Calculated properties

| Formula | Symmetry | Method | Plasma frequency ωp [eV] | rms electron group velocity at EF [×10⁵ m/s] | Bulk resistivity × electron mean free path [×10⁻¹⁶ Ω m²] | Plasma frequency along the direction where it is lowest [eV] | Maximum Drude plasma frequency [eV] | ρλ along the most favorable axis [×10⁻¹⁶ Ω m²] | observed |
|---|---|---|---|---|---|---|---|---|---|
| MgNiRh2B | P4/mmm | r2SCAN meta-GGA | 3.43 | 3.79 | 17.0 | 3.42 | 3.43 | 16.7 | - |
| In | Fddd | r2SCAN meta-GGA | 10.22 | 16.1 | 7.82 | 9.74 | 10.67 | 7.27 | In (I4/mmm): plasma energy 10.9 eV (unrestricted Drude plus two-Lorentz fit) |
| Y2MnCo3Ge4 | P-4m2, no. 115 | r2SCAN meta-GGA | 3.72 | 4.05 | 15.3 | 1.34 | 4.46 | 10.8 | - |
| V4MnFe | C2/m, no. 12 | r2SCAN meta-GGA | 4.05 | 3.74 | 11.8 | 3.03 | 4.50 | 9.49 | - |